| formula | symmetry | system | theory | remark | result | measured |
|---|---|---|---|---|---|---|
| fluorite-type platinum dialuminide | - | shear strain of +2.25% between the [001] and [110] directions | DFT (r2SCAN) | - | density of states within about 0.2 eV of the Fermi level 0.378 states/eV per atom; mean Fermi velocity 10.32 10⁵ m/s; energy relative to the unstrained cell 1.420 meV/atom; shear stress 1.125 GPa | - |
| CuGa3P2Te2 | P-4m2 | on the lattice of CuIn3P2Te2 | hybrid DFT (HSE06) | - | calculated smallest direct gap 0.430 eV | - |
| Ca₂Zn₂SiGa | P6̄m2, hexagonal | - | DFT (PBEsol) | - | formation energy -0.42 eV/atom | - |
| CuNb₂S₆ | P1̄, triclinic | - | DFT (PBEsol) | - | formation energy -0.58 eV/atom | - |
| C15 ZrCo2 | Fd-3m | -0.8% uniaxial strain along [001] | TM | - | volume 13.2 Å³/atom | unstrained ZrCo2 (Fd-3m): volume = 13.89 Å³/atom (diffraction) |
| SnPtS2Te2 | P3m1 | +1% biaxial strain in the (0001) plane | r²SCAN+D3(BJ) | without LO-TO splitting | highest zone-center phonon frequency 298 cm-1 | - |
| Ba₂TaNbO₆ | Fm3̄m, cubic | - | rMS-RPBEl | - | formation energy -2.71 eV/atom | - |
| CdZn3S4 | Amm2 | - | DFT (PBEsol) | - | volume 20.5 Å³/atom | - |
| NiAsTe | Pmn2₁, orthorhombic | - | HISS | - | density of states within about 0.2 eV of the Fermi level 0.397 states/eV per atom | - |
| Hg₃ZnSTe₃ | R3m, rhombohedral | - | DFT (r2SCAN) | - | formation energy -0.29 eV/atom | - |
| VCuPd2 | I-4m2 | - | DFT (r2SCAN) | - | lattice constant a 3.708 Å; lattice constant c 8.003 Å; density 9.880 g/cm³; mean distance to the nearest neighbour 2.622 Å | - |
| PdInSn | Cmmm | - | PET-MAD-S 1.6 (machine-learned potential) | - | shear modulus (Hill average) 24.50 GPa; Young's modulus (Hill average) 65.77 GPa; Poisson's ratio (Hill average) 0.342; longitudinal speed of sound in a polycrystal 3.412 km/s; transverse speed of sound in a polycrystal 1.671 km/s; elastic Debye temperature 201.1 K | - |